Simulation summary

Cr₂FeGaN (space group P4/mmm) by PBEsol → volume 10.6 Å³/atom
ScVO₃ (space group Pnma) by HSE06 → largest spin moment on one atom 1.615 μB
Hf₃CoNi₂Si₃ (space group P3m1) by MACE-MPA-0 (machine-learned potential) → shear modulus (Hill average) 34.70 GPa, Young's modulus (Hill average) 95.55 GPa, elastic constant C11 163.9 GPa, elastic constant C12 104.0 GPa, elastic constant C13 117.2 GPa, elastic constant C33 158.4 GPa
Cu₂As₂O₇ (copper pyroarsenate) (space group C2/m) by LDA (remark: doubtful: the run may have ended in a false, metastable or unconverged electronic or spin state) → net moment 0.00 μB/atom
pyrite-type GeN₂ (space group Pa3̄), -3% uniaxial deformation along [111] by TASK (remark: doubtful) → mean electron mass 0.52 m_e
ZnAl₂O₄ (zinc aluminate) (space group Cmcm) by rigid-ion Morse (force field) → shear modulus (Hill average) 107.0 GPa, Young's modulus (Hill average) 278.6 GPa, Poisson's ratio (Hill average) 0.301, longitudinal speed of sound in a polycrystal 8.533 km/s, transverse speed of sound in a polycrystal 4.551 km/s, elastic Debye temperature 744.2 K; vs lab value: ZnAl2O4 (gahnite, Fd-3m): shear modulus = 95.1 GPa (Voigt-Reuss-Hill average, Brillouin scattering); ZnAl2O4 (spinel, Fd-3m): Young's modulus = 242 GPa (ceramic, fully dense)
Pb₄SiGe₃ (space group Pmm2) by PBEsol → energy of formation 0.26 eV/atom
ErZr2Ga4 (space group I4/mmm) by MACE-MPA-0 (machine-learned potential) (remark: without LO-TO splitting) → top optical phonon 201 cm-1
Ni5Sn (space group R32), spins ferromagnetic by HISS (remark: doubtful) → volume 12.7 Å³/atom
Sc₃Hf₂ZrRu₃Ir₃ (space group Imm2) by PBEsol → density of states within about 0.4 eV of the Fermi level 0.327 states/eV per atom
BaCa₂NP (space group P4/mmm) by HSE12s → volume 24.4 Å³/atom
Ba₃CaSe₄ (space group P4/mmm) by HSE06 → computed band gap 2.78 eV
Cu₂SnSb (space group P6̄m2), cell parameters taken from Ni₂SnSb by TPSS (remark: doubtful) → mean Fermi velocity 9.295 10⁵ m/s
PbZrTi₂O₇ (space group P2₁/m) by MS0 (remark: doubtful: it includes the strain energy of another functional's geometry) → energy of formation -3.01 eV/atom
CsRb₃Zn₂Sn₂ (space group Pm) by PET-OMAD-S (machine-learned potential) → shear modulus (Hill average) 6.39 GPa, Young's modulus (Hill average) 16.40 GPa, Poisson's ratio (Hill average) 0.283, longitudinal speed of sound in a polycrystal 2.296 km/s, transverse speed of sound in a polycrystal 1.262 km/s, elastic Debye temperature 123.3 K
AlNi₂Cu₅ (space group C2/m) by PBEsol → volume 11.3 Å³/atom
HgIn₄Bi₄Te (space group R3m) by MACE-MPA-0 (machine-learned potential) → volume 38.9 Å³/atom
VRh3 (space group Pm-3m) by HSE06 → density of states within about 0.2 eV of the Fermi level 0.384 states/eV per atom, mean Fermi velocity 6.510 10⁵ m/s, shear modulus (Hill average) 184.5 GPa, Young's modulus (Hill average) 458.0 GPa, elastic constant C11 475.7 GPa, elastic constant C12 205.0 GPa
C₄H₃Cl₂NS (space group P2₁/c), at a pressure of 1.5 GPa by r2SCAN+D3(BJ) → hole mass (harmonic mean over directions) 2.080 m_e
RuCu5Al (space group R3m) by HSE06 → density of states within about 0.2 eV of the Fermi level 0.449 states/eV per atom
Mg₂GeTe₄ (space group I4̄2m) by SevenNet-l3i5+D3(BJ) (machine-learned potential) (remark: doubtful: it relaxed to a cell whose proportions differ from the given one's by over 8%) → energy of formation -0.42 eV/atom
CO₂ (carbon dioxide) (space group Pnma), at a pressure of 1 GPa by HSE06+D3 → lowest optical phonon at the zone centre (negative if imaginary) 30.94 cm⁻¹
MgV2S4 (space group Fd-3m) by mBEEF → density of states within about 0.4 eV of the Fermi level 0.609 states/eV per atom, spin polarisation near the Fermi level 99.99 %, largest spin moment on one atom 2.007 μB
EuOBr (space group P4/nmm), +2.4% uniaxial strain along [001], other dimensions held by rev-vdW-DF2+SOC → net moment 1.99 μB/atom
VS₃ (space group Cmcm) by rVV10 (remark: not the ground state; doubtful: a missing or small moment may come from starting with too little spin, or none) → energy of formation -0.72 eV/atom
CuScAlSe₂Te₂ (space group C2) by HSE06 (remark: doubtful: it includes the strain energy of another functional's geometry) → energy of formation -0.79 eV/atom
PbO (lead(II) oxide) (space group Amm2) by PET-OMAD-S (machine-learned potential) → volume 23.5 Å³/atom; vs lab value: PbO (P4/nmm): volume = 19.64 Å³/atom (2 K, diffraction)
ZrCoGe (space group Pnma), +1% biaxial strain in the (001) plane by r2SCAN → density of states within about 0.4 eV of the Fermi level 0.671 states/eV per atom, energy relative to the unstrained cell 2.503 meV/atom, mean in-plane stress, positive in tension 2.521 GPa
Mg₂SnSiAs₄ (space group I4̄), +2% (100) biaxial strain, out-of-plane dimension fixed by DD-RSH-CAM → computed smallest direct gap 1.513 eV, median energy of the optical transitions 4.212 eV
VSn₃Se₈ (space group P3̄m1) by LDA → net moment 0.10 μB/atom
VSe (vanadium monoselenide) (space group P6₃/mmc), under biaxial strain of +2% in the (0001) plane by HSE06 (remark: not the ground state; doubtful) → computed band gap 1.21 eV
BaRuPtO₆ (space group P3̄1c) by PBEsol → density of states within about 0.4 eV of the Fermi level 0.442 states/eV per atom, spin polarisation near the Fermi level 38.22 %, largest spin moment on one atom 1.237 μB, energy relative to the P312 order 0.039 meV/atom